DFT results

Formula & Symmetry & Case & Method & Remark & Refr. index & Double refraction & experimental value \\
\hline
Li3BO3 & P21/c & - & BLYP & of the electrons alone, at long wavelengths & 1.60 & 0.0828 & - \\
tetragonal AgGaS2 & - & r2SCAN-optimized structure & HSE06 hybrid DFT & on the structure from r²SCAN, of the electrons alone, at long wavelengths & 2.39 & 0.0551 & refractive index 2.4 (chalcopyrite), size of the birefringence 0.053 (single crystal, negative (ne < no)) \\
bismuthinite (Bi2S3) & Pnma & - & DFT (PBE) & of the electrons alone, at long wavelengths & 3.49 & 0.700 & - \\
fluorite-type SrCl2 & Fm-3m & - & BLYP & of the electrons alone, at long wavelengths & 1.67 & 0.000 & refractive index 1.6 \\
double perovskite Ca2InNbO6 & - & - & PBE+D3 & of the electrons alone, at long wavelengths & 2.19 & 0.0329 & - \\
perovskite BaSnO3 & - & - & PBE+D3 & of the electrons alone, at long wavelengths & 2.24 & 0.000 & refractive index 1.94 (cubic perovskite, single crystal, at 1000 nm) \\
K2Mo3O10 & C2/c & - & PBE+D3 & of the electrons alone, at long wavelengths & 1.81 & 0.103 & - \\
2H-AlN & - & - & r2SCAN+D3 & of the electrons alone, at long wavelengths & 2.05 & 0.0469 & refractive index 2.1 \\
trirutile-type NiTa2O6 & - & - & revPBE & of the electrons alone, at long wavelengths & 2.54 & 0.0794 & - \\
BaSO4 & Pnma & - & revPBE & of the electrons alone, at long wavelengths & 1.65 & 0.0129 & refractive index 1.64 (pigment), size of the birefringence 0.012 (barytes, at 589 nm, gamma minus alpha) \\
B1 CsF & - & - & r2SCANh & of the electrons alone, at long wavelengths & 1.50 & 0.000 & refractive index 1.477 (cubic, single crystal, at 589 nm, 298 K) \\
Zn2Te3O8 & C2/c & - & HSE06+D3 & of the electrons alone, at long wavelengths & 1.97 & 0.229 & - \\
chlorargyrite (AgCl) & - & - & HSE06 hybrid DFT & of the electrons alone, at long wavelengths & 2.02 & 0.000 & refractive index 2.071 (cubic, 293 K) \\
sillenite-type Bi12GeO20 & - & - & HSE06+D3 & of the electrons alone, at long wavelengths & 2.33 & 0.000 & refractive index 2.54 (single crystal, at 660 nm) \\
corundum-type Mg4Ta2O9 & - & r2SCAN-optimized structure & r2SCAN with independent particles and HSE06's gap, at long wavelengths & - & 1.89 & 0.0566 & - \\
monoclinic Ca4GdO(BO3)3 & Cm & - & HSE06+D3 & of the electrons alone, at long wavelengths & 1.71 & 0.0345 & size of the birefringence 0.033 (single crystal, at 1064 nm) \\
CsCl-type CsBr & - & - & revPBE+D3 & of the electrons alone, at long wavelengths & 1.71 & 0.000 & refractive index 1.709 (at 500 nm, 300 K) \\
BaMgF4 & Cmc21 & - & HSE06+D3 & of the electrons alone, at long wavelengths & 1.48 & 0.0287 & refractive index 1.4678 (at 532 nm, along c) \\
Na2W2O7 & Cmce & - & PBE0 & of the electrons alone, at long wavelengths & 1.71 & 0.162 & - \\
brown phase BaNd2CuO5 & - & - & revPBE & of the electrons alone, at long wavelengths & 2.36 & 0.141 & - \\
beta-PbF2 & - & - & HSE06 hybrid DFT & of the electrons alone, at long wavelengths & 1.74 & 0.000 & refractive index 1.7599 (β, at 643.847 nm, 291.65 K) \\
spinel CdIn2S4 & - & - & DFT (PBEsol) & of the electrons alone, at long wavelengths & 2.71 & 0.000 & refractive index 2.55 \\
trigonal Ba3MgTa2O9 & P-3m1 & - & revPBE+D3 & of the electrons alone, at long wavelengths & 2.13 & 0.0267 & - \\
B1 LiCl & - & r2SCAN-optimized structure & r2SCAN with independent particles and HSE06's gap, at long wavelengths & - & 1.71 & 0.000 & refractive index 1.646 (extrapolated to infinite wavelength) \\